DFT results

According to r2SCAN+rVV10, SrTa₂Se₄ (space group Pbcm) has a net magnetization of 0.00 μ_B/atom. According to HSE06 hybrid DFT, AgCdIn₂V₃O₁₂ (space group C2/c) has a calculated energy gap of 3.68 eV. At the derived from HSE06, and from the study of self-trapping (r2SCAN, with the carrier's self-interaction removed), with any spin-orbit correction level, K15NaZn8Ge8O31(O2) (space group P1) shows a calculated separation of the self-trapped hole level from the CBM (any SOC correction included in the gap) of 1.64 eV. At the r2SCAN+U+rVV10 level, Fe2Cr4O15 (space group C2) shows a bulk modulus B_0 of 27 GPa. At the r2SCAN meta-GGA level, CaAl₂O₄ (space group P2₁/c) shows a bulk modulus B_0 of 90 GPa. At the r2SCAN meta-GGA level, Be₂GaGeSiN₅ (space group Cmc2₁) shows a volume per atom of 9.3 Å³ per atom. At the a search for surface states (r2SCAN) level, GaSiHS (space group Pnma) shows a calculated band gap at the surface of 1.28 eV. At the r2SCAN+rVV10 level, Rb6PbBr8 (space group R-3) shows a density ρ of 3.94 g cm⁻³, a formation energy with respect to competing phases of 22 meV/atom and a cohesive energy of the solid of 3.12 eV atom⁻¹. According to HSE06 hybrid DFT, Si3N4 (space group C2/m) has a calculated E_g^dir of 4.73 eV. As measured, Si3N4 (Fd-3m) has a band gap of 4.85 eV (powder, soft X-ray emission and absorption). According to r2SCAN meta-GGA, Ni30OsSi9 (space group I4/m) (remark: the magnetic order is undecided) has a net magnetization of 0.08 μ_B/atom. At the r2SCAN meta-GGA level, ZnScGaO₄ (space group P2/m) shows a bulk modulus B_0 of 176 GPa. According to r2SCAN meta-GGA, a (100)-oriented Rb₄Ta₅W₁₀N₂₀ surface (space group Amm2) has a surface energy γ of 0.30 J m⁻².